Computed values

crystal, symmetry, case, theory, remark, result, experiment
Cu4 Se5 Te1, #59, "Bi substitutional on Se (next to 4 Cu), site fraction 1/20", PET-OMat-S (machine-learned potential), -, substitution energy 1.07 eV, -
beta-AgAlO2, -, "Nb substitutional on Ag, site fraction 1/8", DFT (PBEsol), -, net spin moment of the cell 2 μB; largest spin moment on one atom 0.970 μB, -
Ag1 Cl5 F1 Fr1 Sn1, #1, -, HISS, -, transverse speed of sound in a polycrystal 1.053 km/s; elastic Debye temperature 110.3 K, -
Pd7 Pt5, #8, "neutral vacancy on the Pt sublattice (site 2 of 5), 36-atom supercell, Pd-rich conditions", HSE06 hybrid DFT, doubtful: it includes the strain energy of another functional's geometry, formation energy 1.13 eV, -
Ni5Sb2, P-1, "Sn substituting for Sb (10-fold site), 1 in 8", r²SCAN+rVV10+SOC, -, density of states within about 0.4 eV of the Fermi level 0.723 states/eV per atom, -
hafnon (HfSiO4), -, "Na substitutional on Hf, 25% Na doping", sX-LDA, -, calculated widest gap near the Fermi level 3.283 eV; calculated gap between filled and empty levels 0.529 eV; net spin moment of the cell 3 μB; largest spin moment on one atom 0.512 μB, undoped HfSiO4 (amorphous): band gap 6.0 eV
(0001) Ni1 Rh4 Si2 surface, #166, 13.1 Å slab, r²SCAN+rVV10, doubtful: it includes the strain energy of another functional's geometry, surface energy 2.16 J/m2, -
Ag1 In1 Zn4, #216, "neutral vacancy on the In sublattice, calculated in a cell of 24 atoms", r2SCAN meta-GGA, -, mean outward shift of the defect site's first shell of neighbours -0.088 Å; largest shift of a host atom 0.151 Å, -
K2 O4 Os1 Rb1, #119, -, DFT (PBEsol), -, largest spin moment on one atom 0.428 μB, -
Al2 Ca1 Zn2, #67, "Si substitutional on Al (5-fold site), site fraction 1/12", HISS, -, density of states within about 0.4 eV of the Fermi level 0.268 states/eV per atom, -
Ca1 I1 N1 Sr1, #166, -, DFT (PBEsol), -, volume 24.0 Å³/atom, -
Ca2Sb2O7, Imma, -, SevenNet-0 (machine-learned potential), -, volume 13.2 Å³/atom, Ca2Sb2O7 (Fd-3m): volume 12.27 Å³/atom (diffraction)
Ru2Al3, I4/mmm, "Pb substituting for Ru, 1 in 18", r2SCAN meta-GGA, -, substitution energy 3.74 eV, -
(100) Cd3 Mg2 Se2 Te3 surface, #44, 8.9 Å slab, r2SCAN meta-GGA, "doubtful: the cells may differ in a second way, such as a distortion that only some of them made, so their differences needn't come from the stated change", ionization energy 5.75 eV, -
K2Mg2AsBi, P4mm, -, r2SCAN meta-GGA, -, elastic constant C44 12.34 GPa; Poisson's ratio (Hill average) 0.227; longitudinal speed of sound in a polycrystal 3.577 km/s; transverse speed of sound in a polycrystal 2.126 km/s; elastic Debye temperature 225.3 K, -
Ag6 Al1 Cu5, #38, "neutral interstitial B atom, calculated in a cell of 36 atoms", DFT (PBEsol), -, density of states within about 0.4 eV of the Fermi level 0.306 states/eV per atom, -
Mg2RuH4, Cmcm, "Sr substituting for Mg, 1 in 16", HSE06 hybrid DFT, -, substitution energy 0.39 eV, -
Ga4 Ge1 Sr2 Zn3, #115, "neutral Ge-on-Ga antisite defect (site 3 of 3), 30-atom simulation cell, with respect to the elemental phases", r²SCAN+D3(BJ), -, formation energy 0.16 eV, -
Fe5Pd, P2/m, -, HSE12s, -, volume 14.1 Å³/atom, -
Nb14 W1 Zn1, #123, -, optB88-vdW, -, density of states within about 0.4 eV of the Fermi level 1.066 states/eV per atom, -
Ga3AlN2P2, R3m, -, HSE06 hybrid DFT, doubtful: it includes the strain energy of another functional's geometry, formation energy -0.33 eV/atom, -
Al4 Fe2 Sc1, #139, "Ge substitutional on Al, site fraction 1/16", HSE06 hybrid DFT, -, density of states within about 0.4 eV of the Fermi level 0.380 states/eV per atom; spin polarisation near the Fermi level -17.96 %; net spin moment of the cell 19.53 μB; largest spin moment on one atom 2.874 μB, -
(11-20) Co1 Cu2 Ni1 surface, #160, 7.4 Å slab, HISS, doubtful: it includes the strain energy of another functional's geometry, surface energy 1.50 J/m2, -
Ta6Mo, R-3m, "Zr substituting for Ta (next to 3 Mo and 11 Ta), 1 in 24", r2SCAN meta-GGA, -, substitution energy 0.53 eV, -
Cu2 S3 Sn1, #36, -, MS1, -, calculated band gap 0.00 eV, -
Ru7Rh2Ni, P3m1, "Co substituting for Ru (site 5 of 7), 3.57% Co", DFT (PBEsol), -, lattice constant a 2.677 Å; lattice constant c 21.02 Å; mean distance from the doped site to its 12 nearest neighbours 2.634 Å; change in volume per atom -0.605 %, -
As5 Ga7 P2, #119, "Te substitutional on As (site 3 of 3), site fraction 1/10", HSE06 hybrid DFT, doubtful: it includes the strain energy of another functional's geometry, substitution energy 1.54 eV, -
Li2 Mn1 O6 Te1, #5, -, HSE06 hybrid DFT, -, calculated band gap 3.89 eV, -
Cd1 Cl6 K4, #167, "neutral interstitial Li atom, calculated in a cell of 44 atoms", HSE06 hybrid DFT, doubtful, net spin moment of the cell 1 μB; largest spin moment on one atom 0.139 μB, -
In5 Ti2 Zr1, #139, -, PET-OMat-S (machine-learned potential), -, lowest optical phonon at the zone centre (negative if imaginary) 77.68 cm⁻¹, -
(110) Ag1 Ca1 Ga1 Mg1 surface, #216, 7.3 Å slab, DFT-LDA, -, work function 3.71 eV, -
pyrite-type PbO2, #205, "Se substitutional on O, site fraction 1/16", HSE06 hybrid DFT, -, calculated gap between filled and empty levels 0.000 eV, -